DFT results

orthorhombic rubidium potassium vanadium oxide (RbKVO3) [Cmcm, orthorhombic] by PBE+U → max. atomic spin moment m_s 1.070 Bohr magnetons
tetragonal strontium calcium manganese oxide (Sr3CaMn2O8) [P4mm, tetragonal] by DFT-r2SCAN → max. atomic spin moment m_s 2.770 Bohr magnetons
orthorhombic gadolinium platinum silicide (Gd4Pt7Si2) [Pbam, orthorhombic] by PBE+U → max. atomic spin moment m_s 6.900 Bohr magnetons
rhombohedral SbInNi2O6 [R3, rhombohedral], +3% biaxial strain parallel to (0001) by SCAN → max. atomic spin moment m_s 1.636 Bohr magnetons; vs measured: unstrained SbInNi2O6 (trigonal corundum-related Ni3TeO6 type, R3): ordered moment = 1.89 μB (for Ni, 1.7 K, neutron powder diffraction)
orthorhombic nickel iron chromium oxide (NiFe2Cr2O8) [Cmce, orthorhombic] by DFT-r2SCAN → max. atomic spin moment m_s 4.030 Bohr magnetons
monoclinic rubidium potassium chromium oxide (RbK2CrO3) [C2/m, monoclinic] by PBE+U → max. atomic spin moment m_s 2.820 Bohr magnetons
MnCo3PbGa3 [R3] by DFT-PBEsol → max. atomic spin moment m_s 3.014 Bohr magnetons
tetragonal Ni-Mn compound NiMn [P4/mmm, tetragonal] by DFT-PBE → max. atomic spin moment m_s 2.783 Bohr magnetons
monoclinic iron nickel oxide (FeNiO2) [C2/m, monoclinic] by DFT-PBE → max. atomic spin moment m_s 3.344 Bohr magnetons
FeCl3, sheet by DFT-r2SCAN → max. atomic spin moment m_s 3.986 Bohr magnetons
orthorhombic magnesium cobalt fluoride (MgCo5F12) [Cmmm, orthorhombic] by PBE+U → max. atomic spin moment m_s 2.790 Bohr magnetons
hexagonal molybdenum vanadium telluride (MoVTe4) [P-6m2, hexagonal], -1.5% biaxial strain parallel to (0001) by rev-vdW-DF2 → max. atomic spin moment m_s 0.829 Bohr magnetons, strain energy per atom 4.683 meV per atom, average in-plane stress (tensile positive) -1.985 GPa